Computed values

Compound & Space group & Case & Theory & Result & expt. \\
\hline
ordered Si₀.₅Ge₀.₅ & No. 146 & - & HSE06@PBE & calculated VBM–CBM gap 0.95 eV & Si0.5Ge0.5 (alloy, amorphous): optical gap 1.43 eV (film, hydrogenated a-Si,Ge:H, about 50 at.% Ge, magnetron sputtered, Tauc plot) \\
Pt₅Ni₃ & No. 35 & biaxially strained by -1% in the (100) plane & MACE-MPA-0 (machine-learned potential) & V/N 14.0 A^3/atom & - \\
Ga2TeSe & R3m & - & PBE+D3(BJ) & lattice parameter along the a axis 3.938 Å; unit-cell edge length c 24.27 Å; D_calc 5.288 g/cc; avg. NN distance rNN 2.513 Å; smallest first-neighbour distance of gallium 2.442 Å; longest Ga–neighbour distance in the first coordination sphere 2.637 Å & - \\
NiSi & No. 225 & - & GFN1-xTB (tight binding) & V/N 14.5 A^3/atom & NiSi (Pnma): volume 12.09 Å³/atom (diffraction) \\